With SevenNet-0 (machine-learned potential), we obtain for Pd3Au in I4/mmm (at 2 GPa) (remark: without LO-TO splitting) a highest-frequency Γ mode without LO–TO splitting of 164 cm^-1.
With HSE, we obtain for PbTe in P63/mmc (+0.8% uniaxial strain along [11-20]) (remark: without LO-TO splitting) a highest-frequency Γ mode without LO–TO splitting of 107 cm^-1. In the lab, unstrained PbTe (rocksalt, Fm-3m) shows a highest zone-centre phonon of 25.81 cm⁻¹ (single crystal, 100 K, inelastic neutron scattering).
Calculations on In$_2$SbPS$_6$ in Pmn2$_1$ with GGA-PBEsol (remark: without LO-TO splitting) yield a highest-frequency Γ mode without LO–TO splitting of 470 cm^-1.
Calculations on anti-CdI2-type Ti$_2$O (+2% strain along [1-100], no Poisson relaxation) with GFN1-xTB (tight binding) (remark: without LO-TO splitting) yield a highest-frequency Γ mode without LO–TO splitting of 338 cm^-1.
Calculations on Hf$_2$NbAg in P4/mmm with GGA-PBEsol (remark: without LO-TO splitting) yield a highest-frequency Γ mode without LO–TO splitting of 194 cm^-1.
With BEEF-vdW, we obtain for NbPtS$_2$Se$_2$ in P-3m1 (remark: doubtful: it relaxed to a cell whose proportions differ from the given one's by over 8%; without LO-TO splitting) a highest-frequency Γ mode without LO–TO splitting of 349 cm^-1.
With r²SCAN+D3(BJ), we obtain for HP1-SiS$_2$ (P = 8 GPa) (remark: without LO-TO splitting) a highest-frequency Γ mode without LO–TO splitting of 627 cm^-1. Experimentally, SiS2 (bulk chain structure of edge-sharing tetrahedra, Ibam) at ambient pressure has a highest zone-centre phonon of 630 cm⁻¹ (Raman).
With SevenNet-0 (machine-learned potential), we obtain for TaPdNi$_2$Ge$_2$ in P4mm (remark: without LO-TO splitting) a highest-frequency Γ mode without LO–TO splitting of 266 cm^-1.
Calculations on HfSn$_2$O$_6$ in P-31m (-1.2% [0001] uniaxial strain) with LC-ωPBE (remark: without LO-TO splitting) yield a highest-frequency Γ mode without LO–TO splitting of 763 cm^-1.
With GGA-PBEsol, we obtain for Mg$_6$HfO$_8$ in Fm-3m (remark: without LO-TO splitting) a highest-frequency Γ mode without LO–TO splitting of 675 cm^-1.
Calculations on Al$_2$CO in I-42d with MACE-MPA-0 (machine-learned potential) (remark: without LO-TO splitting) yield a highest-frequency Γ mode without LO–TO splitting of 815 cm^-1.
With SevenNet-l3i5 (machine-learned potential), we obtain for epsilon-Cu3Sn in Pmmn (remark: without LO-TO splitting) a highest-frequency Γ mode without LO–TO splitting of 211 cm^-1.